When Nb6C5 (C2/m) is measured, the volume is 12.00 Å³/atom (diffraction). With PET-OMAD-S (machine-learned potential), we obtain for monoclinic Nb₆C₅ (C2/m) a volume of 12.0 Å³/atom.

With PBE+D3(BJ), we obtain for Cd₂ZnCl₆ (C2/m) a volume of 23.9 Å³/atom.

In the lab, Al2O3 (R-3c) shows a volume of 8.47 Å³/atom (diffraction). With GGA-PBE, we obtain for Al2O3 (Pbcn) a volume of 8.6 Å³/atom.

With GGA-PBEsol, we obtain for Al₄AsP₃ (Cm) a volume of 21.0 Å³/atom.

Measurements on Al2Cu (I4/mcm) find a volume of 14.96 Å³/atom (diffraction). With PET-OMAD-S (machine-learned potential), we obtain for Al₂Cu (C2/m) a volume of 14.1 Å³/atom.

In the lab, CdO (Fm-3m) shows a volume of 12.95 Å³/atom (diffraction). With GGA-PBE, we obtain for CdO (Fm-3m) a volume of 13.7 Å³/atom.

With PET-MAD-S 1.6 (machine-learned potential), we obtain for Pd₂SnGe (Pmn2₁) a volume of 17.8 Å³/atom.

Calculations on RbAsF6 (R-3) with PET-MAD-S 1.6+D3(BJ) (machine-learned potential) yield a volume of 14.6 Å³/atom.

With GFN1-xTB (tight binding), we obtain for GaAl₅As₆ (Pmm2) a volume of 22.0 Å³/atom.

With PET-OMAD-S (machine-learned potential), we obtain for Si₅C₃ (P4̄3m) a volume of 12.5 Å³/atom.

Calculations on Ta₅NbFe₇ (R3m) with SevenNet-l3i5 (machine-learned potential) yield a volume of 14.1 Å³/atom.

In experiments on TaVO5 (Pnma), the volume is 16.19 Å³/atom (diffraction). With GGA-PBE, we obtain for TaVO₅ (P2/m) a volume of 15.8 Å³/atom.